First-principles data

Calculations on Zr2AuC (R-3m, no. 166) with DFT-PBEsol yield a lowest zone-center optical phonon frequency (negative if imaginary) of 80.06 cm-1.
With DFT (LDA), we obtain for LiBa2NS (P4/mmm, no. 123) a lowest zone-center optical phonon frequency (negative if imaginary) of -43.27 cm-1.
Calculations on YMg2SbO6 (R3) with r²SCAN+D3(BJ) yield a lowest zone-center optical phonon frequency (negative if imaginary) of 176.2 cm-1, an average high-frequency dielectric constant of 3.539, a direction-averaged n(0) of 1.881 and a signed birefringence (nε − nω) of -0.028.
Calculations on Sn3CSi (R3m) with DFT-PBEsol yield a lowest zone-center optical phonon frequency (negative if imaginary) of 19.03 cm-1.
Calculations on MgMnC2O6 (R-3, no. 148) (-1.5% biaxial strain in the (10-10) plane) with PET-OMat-S (machine-learned potential) yield a lowest zone-center optical phonon frequency (negative if imaginary) of 171.1 cm-1.
Calculations on CoNi5 (P4/mmm) (+1.6% uniaxial strain along [110]) with MEAM (force field) yield a lowest zone-center optical phonon frequency (negative if imaginary) of 106.3 cm-1.
Calculations on ordered ScIn0.75Ga0.25O3 (P-1, no. 2) with MACE-MPA-0 (machine-learned potential) yield a lowest zone-center optical phonon frequency (negative if imaginary) of -123.7 cm-1.
With DFT (r2SCAN), we obtain for PtRu3 (Pm-3m, no. 221) a lowest zone-center optical phonon frequency (negative if imaginary) of 128.0 cm-1.
Calculations on wurtzite-derived Zn2PN3 (-2% uniaxial strain along [100]) with DFT-PBEsol yield a lowest zone-center optical phonon frequency (negative if imaginary) of 127.3 cm-1, an average high-frequency dielectric constant of 5.464 and a direction-averaged n(0) of 2.337.
With optB88-vdW, we obtain for CsGeSbI6 (P312, no. 149) (at 4 GPa) a lowest zone-center optical phonon frequency (negative if imaginary) of -35.05 cm-1.
Calculations on TaRu5Si4 (P4/mmm, no. 123) with PET-MAD-S 1.6 (machine-learned potential) yield a lowest zone-center optical phonon frequency (negative if imaginary) of 55.83 cm-1.
With DFT-PBEsol, we obtain for ordered In0.75Ga0.25P0.75Sb0.25 (R3m, no. 160) a lowest zone-center optical phonon frequency (negative if imaginary) of 37.56 cm-1.
With DFT-PBEsol, we obtain for ordered ScAl0.5Ga0.5 (Fm-3m, no. 225) a lowest zone-center optical phonon frequency (negative if imaginary) of 184.8 cm-1.
With DFT (r2SCAN), we obtain for CaAgI5Br (P1) (on the lattice of SrAgI5Br) (remark: doubtful: it relaxed to a cell whose proportions differ from the given one's by over 8%) a lowest zone-center optical phonon frequency (negative if imaginary) of 24.49 cm-1.
With hybrid DFT (HSE06), we obtain for MgInZr8Au2 (I4/mmm, no. 139) a lowest zone-center optical phonon frequency (negative if imaginary) of 39.19 cm-1.
With DFT-PBEsol, we obtain for CuAlSn2O6 (R3, no. 146) a lowest zone-center optical phonon frequency (negative if imaginary) of 88.90 cm-1.
Calculations on Mg3TaIr4 (P4/mmm, no. 123) with DFT-PBEsol yield a lowest zone-center optical phonon frequency (negative if imaginary) of 99.97 cm-1, a phonon contribution to the basal-plane electrical resistivity at room temperature of 5.585 micro-ohm cm, a c-axis resistivity due to electron-phonon scattering at room temperature of 3.327 micro-ohm cm, a dimensionless electron–phonon coupling λel-ph of 0.113 and an electronic MFP λe (T = 300 K) of 36.93 nm.
Calculations on CsRbCd2Bi2 (P4mm) with DFT (r2SCAN) yield a lowest zone-center optical phonon frequency (negative if imaginary) of 10.43 cm-1.
With DFT (r2SCAN), we obtain for W2PtPd3 (Pmm2) a lowest zone-center optical phonon frequency (negative if imaginary) of 77.80 cm-1.
With DFT-PBEsol, we obtain for RuIn3 (P42/mnm, no. 136) a lowest zone-center optical phonon frequency (negative if imaginary) of 47.90 cm-1, a Tr(κL)/3 at room temperature of 4.075 W/mK, a lattice contribution to the thermal conductivity normal to the c axis at room temperature of 4.373 W/mK, a lattice thermal conductivity κL along c at room temperature of 3.480 W/mK and a directionally averaged lattice thermal conductivity at room temperature without isotope scattering of 4.089 W/mK. When it is measured, the thermal conductivity is 2 W/(m K) (polycrystal, 290 K, steady state) and the thermal conductivity is 5.5 W/(m K) (300 K, less the electrons' part, lattice part).
Calculations on MnVCo6Ga4 (C2/m, no. 12) with DFT (r2SCAN) (remark: doubtful) yield a lowest zone-center optical phonon frequency (negative if imaginary) of 109.9 cm-1.
With DFT (r2SCAN), we obtain for ZnO2 (Pa-3) a lowest zone-center optical phonon frequency (negative if imaginary) of 131.9 cm-1, an average high-frequency dielectric constant of 3.792, a direction-averaged n(0) of 1.947 and a signed birefringence (nε − nω) of 0.000.
With DFT (r2SCAN), we obtain for Mo3AlGa2Sb3 (Fmm2, no. 42) (-2.4% biaxial strain in the (100) plane) a lowest zone-center optical phonon frequency (negative if imaginary) of 108.3 cm-1.
Calculations on HfRu3B (Pm-3m, no. 221) with HISS+SOC yield a lowest zone-center optical phonon frequency (negative if imaginary) of 137.5 cm-1.